Simulation summary

| Crystal | Space group | System | Theory | Remark | Result | measured |
|---|---|---|---|---|---|---|
| A15 V3Au | Pm-3n | - | PET-OMat-S (machine-learned potential) | - | longitudinal wave speed c$_L$ in a polycrystal 5.023 km s⁻¹; aggregate shear-wave velocity V$_S$ 2.393 km s⁻¹; Debye temperature from elastic constants 328.9 K | - |
| LaAsO$_3$ | No. 160 | - | LDA | doubtful: it relaxed to a cell whose proportions differ from the given one's by over 8% | harmonic mean of the directional hole effective masses 3.647 m0; modulus of rigidity (Hill average) 12.18 GPa; isotropic Young's modulus in the Voigt–Reuss–Hill (VRH) scheme 33.69 GPa; stiffness matrix element C11 141.2 GPa; stiffness matrix element C12 110.5 GPa | - |
| Al$_3$CoMn$_2$ | No. 123 | +3% equibiaxial strain in (001) | LDA | - | density of states N(E) averaged over approximately E$_F$ ± 0.2 eV 0.810 states/eV per atom; spin polarization near E$_F$ -71.77 %; maximum local spin moment 1.681 μB; E$_{MAE}$ (easy axis > 0) 0.064 meV/atom; K$_{MCA}$ (> 0 for an easy axis) 0.866 MJ/m³; atomic orbital magnetic moment (most magnetic element) 0.057 μB | - |
| cubic perovskite TlNiF3 | Pm-3m | - | r²SCAN+rVV10 | - | maximum local spin moment 1.740 μB | - |
| MoNb$_7$ | No. 123 | - | GFN1-xTB (tight binding) | - | cell volume per atom 18.6 Å³/atom | - |
| Br | Cmce | - | r²SCAN+rVV10 | - | computed E$_g$ (direct) 1.930 eV | - |
| BiSn$_2$Ag$_6$Ni$_3$ | No. 156 | - | r2SCAN | - | density of states N(E) averaged over approximately E$_F$ ± 0.4 eV 0.415 states/eV per atom | - |
| C$_{10}$H$_{22}$Cl$_4$Se$_2$Sn | No. 15 | pressure: 1 GPa | MACE-MPA-0+D3(BJ) (machine-learned potential) | - | cell volume per atom 11.6 Å³/atom | C10H22Cl4Se2Sn (C2/c) at ambient pressure: volume 11.67 Å³/atom (120 K, diffraction) |